First-principles data

1. Zr6Ti4MgAg intermetallic (I4/mmm): DFT (r2SCAN) electronic DOS in a window of about ±0.4 eV centered on the Fermi energy 1.086 states/eV per atom
2. NiCN2 (P-6m2): DFT-PBEsol atomic volume 9.3 Å³/atom; vs lab value: NiCN2 (P63/mmc): volume = 9.98 Å³/atom (293 K, diffraction)